Simulation summary

* BaGeTeO6 (P-6c2), gap: HSE06, wavelength: 589, thickness: 500: an independent-particle absorption spectrum with spin-orbit coupling (r2SCAN, with HSE06's shift) theoretical absorption onset offset E_onset − Eg including SOC 0.61 eV, index of refraction at λ = 589 nm with spin–orbit interaction 1.81, double refraction at a wavelength of 589 nm with spin-orbit effects included 0.024
* Ta3W2Os (Cmmm), (132) face: r2SCAN surface energy γ 3.22 J/m²
* Ti5Al2C3 MAX phase: PBEsol shear modulus of elasticity 128 GPa, Young's modulus E 303 GPa
* μ-Nb6Co7 (R-3m): PBEsol (remark: the magnetic order is undecided) magnetization M 0.09 μ_B/atom
* ScZr2N3 (P6_3mc): r2SCAN average volume per atom 11.8 Å^3/atom
* LiIr4Al3 (Im-3m): r2SCAN enthalpy of formation -0.88 eV atom⁻¹
* Sn2Te5 (C2/m): r2SCAN+rVV10 D_calc 5.93 g/cm³, energy relative to the most stable decomposition products 74 meV/atom, cohesion energy 2.87 eV atom⁻¹
* Rb3Hg2Cl2F5 (I4/mmm): r2SCAN D_calc 5.19 g/cm³, energy relative to the most stable decomposition products 1 meV/atom, cohesion energy 2.95 eV atom⁻¹
* AgBiCl4 (C2/c), (11-1) face: r2SCAN surface energy γ 0.13 J/m²
* Rh6AgIn5 (Cmmm), (132) face: r2SCAN surface energy γ 1.47 J/m²
* Lu3Pd4Si4 (Immm), no spin: r2SCAN+rVV10 theoretical band gap 0.00 eV
* Li2Zn2W2O9 (P-3c1): r2SCAN Wulff shape elongation 1, flatness of the Wulff polyhedron 1.78, largest {hkl} Wulff area fraction 41 %, weighted surface energy γ̄ (Wulff shape) 0.56 J/m², formation energy of a 5-nanometer particle -2.126 eV atom⁻¹, sphericity Ψ of the equilibrium particle shape 0.85
* Ag2PbGeS4 (Ama2): r2SCAN enthalpy of formation -0.41 eV atom⁻¹; vs experiment: Ag2PbGeS4 (phase not stated): formation enthalpy = -0.3933 eV/atom (298 K, saturated solid solution based on the compound, extrapolated from 240-290 C, EMF)
* aluminate sodalite Cd4Al6O12Te: r2SCAN+rVV10 D_calc 4.31 g/cm³, energy relative to the most stable decomposition products 22 meV/atom, cohesion energy 5.36 eV atom⁻¹
* AgRu(SO4)2 (C2/m): r2SCAN enthalpy of formation -1.16 eV atom⁻¹
* In2SnTe (I-42d): vdW-DF3-opt2 magnetization M 0.00 μ_B/atom
* SnSb2Te4 (R-3m): HSE06 theoretical band gap 0.46 eV
* SrSi7P10 (P1): r2SCAN magnetization M 0.00 μ_B/atom
* Si24Se47S (P1), (10-1) face: r2SCAN+rVV10 surface energy γ 0.12 J/m²
* KCuZrS3 (Cmcm): an optimally tuned hybrid (PBE-based, with a spin-orbit correction) theoretical energy difference ΔEg between the smallest direct and fundamental band gaps using the optimally tuned (OT) hybrid 0.03 eV
* Bi3AlO6 (Cmc2_1): HSE06 theoretical band gap 3.70 eV
* arsenopyrite-type OsAsS, (010) face: r2SCAN surface energy γ 1.49 J/m²
* Zr2ON2 (C2/m), start: r²SCAN: GW (G0W0 from r2SCAN) theoretical band gap 2.91 eV
* IrO3 (iridium(VI) oxide) (R-3c), interstitial bromine atom (Br_{i}): r2SCAN volume change on inserting one Br atom 33.7 Å3, change in total cell magnetisation on addition of one bromine atom 0.44 Bohr magnetons
* Fe3Ni8 (P4/mmm): r2SCAN shear modulus of elasticity 105 GPa, Young's modulus E 271 GPa
* KClO4 (perchlorate of potash) (Pnma): r2SCAN+rVV10 enthalpy of formation -0.80 eV atom⁻¹; vs experiment: formation enthalpy = -432.8 kJ/mol, or -0.7476 eV/atom (298.15 K, evaluated thermochemical table)
* Pd8Sn2As (P4/mmm), (113) surface: LDA surface energy γ 1.44 J/m²
* Nd3FeO6 (Cmc21): HSE06 (remark: 4f levels left out) theoretical minimum direct band gap 4.74 eV
* AgSb2As (P4mm), (001) surface: the study of adsorption in HSE06 (starting from r2SCAN's structures) H adsorption energy (HSE06) 0.37 eV
* MoTeSe (Pnma): HSE06 theoretical minimum direct band gap 1.49 eV
* PrCuO2 (R-3m): r2SCAN bulk modulus K 114 GPa
* CrTiTaO6 (P4_2nm): r2SCAN bulk modulus K 234 GPa